Simulation summary

Rh4SbAs3Se4 [R3, rhombohedral] was studied in r2SCAN+SOC, where its atomic volume equals 18 Å3/atom.
r-boron nitride [R3m, rhombohedral] (+2% biaxial strain in (0001), no Poisson relaxation) was studied in TASK, where its computed minimum direct energy gap equals 6.170 eV. As measured, BN (hexagonal (layered), P63/mmc) has a smallest direct gap of 6.42 eV (film, 300 K, photocurrent excitation spectroscopy).